First-principles data

Q: What does DFT (PBE) give for TiCu4S4 (I-42m)?
A: The average volume per atom is 17.7 Å3/atom.

Task: estimate the DFT-LDA result for ZrGeSi (F222).
Answer: average volume per atom 16.6 Å3/atom

Task: estimate the PET-MAD-S 1.6 (machine-learned potential) result for InPdAu2 (P4/mmm).
Answer: average volume per atom 17.5 Å3/atom

Q: What does MACE-MPA-0+D3(BJ) (machine-learned potential) give for ordered Cd0.5Zn0.5O (Pmc2_1)?
A: The average volume per atom is 14.2 Å3/atom.

Q: What does MACE-MPA-0 (machine-learned potential) give for ZnMgSi2O6 (R3)?
A: The average volume per atom is 9.2 Å3/atom.

Task: estimate the DFT (PBE) result for 4H-SiC (P63mc).
Answer: average volume per atom 10.5 Å3/atom
When SiC (51-layer polytype, R3m) is measured, the volume is 10.34 Å³/atom (diffraction).

Task: estimate the Stillinger-Weber (force field) result for ordered Hg0.8Zn0.2Te (R3m).
Answer: average volume per atom 32.5 Å3/atom

Q: What does SevenNet-0 (machine-learned potential) give for Ga3AlIn2Sc2O12 (R3)?
A: The average volume per atom is 11.0 Å3/atom.